SmCoGa4 (Cmcm): calculated and measured properties

Volume. Measurements give 17.32 Å³/atom (293 K, diffraction). Calculations give 17.65 Å³/atom with PBE, 17.12 Å³/atom with r2SCAN and 16.94 Å³/atom with r2SCAN+rVV10.